Simulation summary

[GGA-PBEsol] Co₃Fe₃Ni₃Pd₂Pt (Pm, #6): V/N = 12 Å³ per atom
[GGA-PBEsol] HfTaNbC3 (Imm2): V/N = 11 Å³ per atom
[DFT-LDA] AlGaN₄Sc₂ (Cm, #8): V/N = 10 Å³ per atom
[GGA-PBE] LuNi2B2C (I4/mmm): V/N = 11 Å³ per atom
[PET-OMat-S+D3(BJ) (machine-learned potential)] O₆Rb₄SeW (P3, #143): V/N = 23 Å³ per atom
[r²SCAN] Si (Cmcm, #63): V/N = 20 Å³ per atom [measured: Si (Fd-3m): volume = 20.02 Å³/atom (298 K, diffraction)]
[GGA-PBEsol] AlGa₂Li₃O₆ (C2/m, #12): V/N = 9 Å³ per atom
[GGA-PBEsol] ordered Mg₀.₇₅Cd₀.₂₅F₂ (Cmmm, #65): V/N = 12 Å³ per atom
[EAM (force field)] FeCoNi (I4mm): V/N = 11 Å³ per atom
[GGA-PBE] Al₃Co₂Ni (P3̄m1, #164): V/N = 12 Å³ per atom
[r²SCAN+D3(BJ)] InGaSe2 (R3m): V/N = 27 Å³ per atom
[PET-MAD-S 1.6 (machine-learned potential)] CInTi₂ (P6₃/mmc, #194): V/N = 15 Å³ per atom